r²SCAN predicts that the (10$\bar{1}$0) surface of hexagonal YZn$_2$Ga (space group #194) (t$_{film}$ = 7.4 Å) has a N(E) within ~0.2 eV of E$_F$ of 0.441 states/eV per atom.

BEEF-vdW gives Al substituting for Si in Ag2CuSiS4 (space group I-4) (1 in 4) a N(E) within ~0.4 eV of E$_F$ of 0.635 states/eV per atom.

r²SCAN gives a slab model of the (010) surface of FeCoSi (ca. 7 Å thick, outermost cobalt exchanged for rhodium) (remark: doubtful) a computed band gap of 0.0 eV.

HISS predicts that cubic TiNbMoCu (space group #216) has a computed band gap of 0.0 eV.

WC gives the (100) surface of tetragonal LaRh$_2$Si$_2$N (space group #139) (t$_{film}$ = 8.0 Å) a N(E) within ~0.2 eV of E$_F$ of 0.473 states/eV per atom.

r2SCAN+D3(BJ) gives the (110) surface of tetragonal Mg$_2$ZrTi (space group #99) (t$_{film}$ = 8.4 Å) a N(E) within ~0.2 eV of E$_F$ of 1.018 states/eV per atom.

HSE predicts that the (110) surface of tetragonal V$_5$Mo$_3$ (space group #123) (t$_{film}$ = 8.5 Å) has a work function Φ of 4.7 eV.

vdW-DF3-opt2 predicts that the (100) surface of orthorhombic Cu$_2$ZnO$_3$ (space group #59) (t$_{film}$ = 5.9 Å) has a work function Φ of 5.0 eV.

GGA-PBEsol predicts that inverse Heusler Mn2CoGe (space group F-43m) (remark: doubtful) has a magnetization M of 0.8 μB per atom. In the lab, it shows a saturation moment per atom of 0.7475 μB (polycrystal, 5 K, SQUID).

LDA (VWN) predicts that tetragonal Mg$_2$TiRh$_4$In (space group #123) has a N(E) within ~0.4 eV of E$_F$ of 0.288 states/eV per atom.

r²SCAN gives HfPd3Al2 (space group P-3m1) an a of 4.441 Å and a c-axis lattice parameter of 10.98 Å.

HSE gives monoclinic Au$_2$Ag$_3$In$_2$ (space group #12) a computed band gap of 0.0 eV.

DFT-LDA predicts that a slab model of the (001) surface of ZrMnGe (thickness: approx. 14 Å, indexing: ordered cell, substitution: Ta for outermost Zr) has a magnetization M of 0.1 μB per atom.

rVV10 gives a gold-for-antimony substitution (3-fold site) in monoclinic Sb$_2$AsS$_2$ (space group #12) (1 of 12 replaced) a substitution energy E$_{sub}$ of 1.5 eV.

r²SCAN predicts that neutral titanium on the aluminum site (next to 3 Al, 1 Cu and 8 Ti) in triclinic Ti$_5$Cu$_2$Al$_3$ (space group #2) (relative to the pure elements, supercell of 30 atoms) has an E$_{form}$ of 1.2 eV.

optB88-vdW gives a neutral zirconium vacancy in cubic caesium zirconium chloride (space group #225) (supercell of 36 atoms) (remark: doubtful) a computed largest energy gap near the Fermi level of 1.283 eV. Experiment gives Cs2ZrCl6 (Fm-3m) an optical gap of 4.77 eV (nanostructure, UV-visible absorption onset).

GGA-PBEsol predicts that the (100) surface of tetragonal NpAsTe (space group #129) (t$_{film}$ = 6.1 Å) has a work function Φ of 4.1 eV.

GGA-PBEsol predicts that monoclinic Y$_5$Sc$_3$As$_4$P$_4$ (space group #12) has a volume of 21 Å³/atom.

r²SCAN gives the (100) surface of orthorhombic Na$_4$LiI$_5$ (space group #71) (t$_{film}$ = 4.4 Å) a valence band maximum below the vacuum level of 6.1 eV.

GGA-PBEsol predicts that the (100) surface of monoclinic Co$_4$PtNi$_8$ (space group #12) (t$_{film}$ = 11.7 Å) has a surface energy of 2.8 J/m2.

r²SCAN predicts that a chromium-for-silver substitution in α-silver aluminium oxide (dopant: Cr, 7.69%) has a total spin moment m$_s$ of the cell of 5 μB.

HSE predicts that LaO2 (space group Immm) has a computed direct gap E$_g$,dir of 4.498 eV.

EV93 gives P substituting for N (next to 3 Al and 3 Sc) in Sc2In2Al3N7 (space group R-3m) (4.76% P) a computed largest energy gap near the Fermi level of 1.149 eV and a computed energy gap between occupied and unoccupied states of 1.149 eV.

PET-OMAD-S (machine-learned potential) predicts that monoclinic Ir$_4$PbGe$_3$ (space group #6) has a volume of 17 Å³/atom.

r2SCAN+SOC gives orthorhombic Hf$_5$Ga (space group #65) (remark: doubtful: it includes the strain energy of another functional's geometry) an E$_{form}$ of -0.1 eV/atom.

GGA-PBEsol predicts that monoclinic Rh$_5$PtNi$_2$ (space group #8) has a volume of 13 Å³/atom.

HSE predicts that the (11-20) surface of Sc4PtAu2Zn (space group R-3m) (9.4 Å film) (remark: doubtful: it includes the strain energy of another functional's geometry) has a surface energy of 1.3 J/m2.

DFT-LDA predicts that the (10$\bar{1}$0) surface of hexagonal PtAu (space group #194) (t$_{film}$ = 14.5 Å) (remark: doubtful: it includes the strain energy of another functional's geometry) has a surface energy of 1.4 J/m2.

r²SCAN predicts that the (001) surface of orthorhombic Au$_5$Ag$_6$Ga (space group #71) (t$_{film}$ = 17.9 Å) has a work function Φ of 4.5 eV.

DFT-LDA predicts that a neutral O interstitial in NaBaNb2O6 (space group Cmmm) (30-atom cell, from the pure elements) (remark: doubtful: it includes the strain energy of another functional's geometry) has an E$_{form}$ of -1.6 eV.

DD-RSH-CAM gives rhombohedral CaB$_2$SiO$_6$ (space group #148) a computed largest energy gap near the Fermi level of 10.20 eV and a computed energy gap between occupied and unoccupied states of 10.20 eV.

GGA-PBEsol predicts that Fe substituting for Ge in Ga2GeO5 (space group Pnnm) (1 in 4) has a substitution energy E$_{sub}$ of 2.7 eV.